La₄AsPTe₂ (Pmm2, orthorhombic)
functional: optB86b-vdW
density of states within about 0.2 eV of the Fermi energy: 0.396 states/eV per atom

Y2TeS (R3m)
functional: AM05
density of states within about 0.2 eV of the Fermi energy: 0.189 states/eV per atom
avg. Fermi velocity v_F: 3.195 10⁵ m/s

WSe2 (P-6m2), at 8 GPa
functional: HSE06
theoretical E_g: 1.48 eV
experiment: WSe2 (P-6m2): optical gap = 1.74 eV (film, 1 layer, 0 K, photoluminescence of the neutral exciton)

double perovskite Sr₂AlNbO₆, +3.6% [111] uniaxial strain, lateral dimensions fixed
functional: GLLB-SC
m_e*: 1.25 m_0

8H-SiC, [112̄0]–[11̄00] shear strain: +3.6%
functional: HSE06
average nearest-neighbor distance: 1.869 angstrom
shortest C–neighbor distance in the first coordination shell: 1.869 angstrom
distance from carbon to the furthest atom in its first coordination sphere: 1.895 angstrom

TiSCl (C2/m, monoclinic)
functional: rev-vdW-DF2
atomic volume: 20.0 Å³/atom

PtCo₃ (Imm2, orthorhombic)
functional: MS-B86bl
magnetization M: 1.45 μB per atom

CS₂ (Pnma, orthorhombic), at 0.5 GPa
functional: rVV10
theoretical E_g (direct): 2.667 eV

Ta₇Co₆ (R3̄m, rhombohedral)
functional: SevenNet-l3i5 (machine-learned potential)
atomic volume: 14.4 Å³/atom

MgCd₂SSe₂ (Imm2, orthorhombic)
functional: TPSS
atomic volume: 27.4 Å³/atom

InAl₃P₃N (Pmm2, orthorhombic)
functional: PBEsol
atomic volume: 18.3 Å³/atom

Eu₄PdCuZn₂ (P6̄m2, hexagonal)
functional: rVV10
Debye characteristic temperature from elastic data: 143.8 K